monoclinic ordered AlAs0.25P0.75 (space group P2/m, No. 10) by r2SCAN meta-GGA -> ΔH_f -0.67 eV per atom
orthorhombic LuMgAlO4 (space group Pnma, No. 62) by r2SCAN meta-GGA -> ΔH_f -3.36 eV per atom
tetragonal K3Sr5Ge4Ta4O24 (space group P4/mmm, No. 123) by r2SCAN meta-GGA -> ΔH_f -2.72 eV per atom
Cu2NiAlS4 (space group I-4) by r2SCAN meta-GGA -> ΔH_f -0.66 eV per atom
GaZr4P2Te4 (space group P2/m) by r2SCAN meta-GGA -> ΔH_f -1.13 eV per atom
rhombohedral Na7Ir8O24 (space group R3, No. 146) by r2SCAN meta-GGA -> ΔH_f -1.12 eV per atom
Cd3I5 (space group C2/m) by r2SCAN+rVV10 -> ΔH_f -0.64 eV per atom
Sc10Nb6C15 (space group Im-3m) by r2SCAN meta-GGA -> ΔH_f -0.67 eV per atom
rhombohedral Mg2ScTe4 (space group R-3m, No. 166) by r2SCAN+rVV10 -> ΔH_f -0.90 eV per atom
orthorhombic lanthanum ferrite (space group Pnma, No. 62) by r2SCAN+U -> ΔH_f -2.85 eV per atom; vs expt.: formation enthalpy -1351 kJ/mol (compiled experimental thermochemistry)
tetragonal YRuSi (space group P4/nmm, No. 129) by r2SCAN meta-GGA -> ΔH_f -0.89 eV per atom
tetragonal CsTiO2 (space group I-42d, No. 122) by r2SCAN+U -> ΔH_f -2.52 eV per atom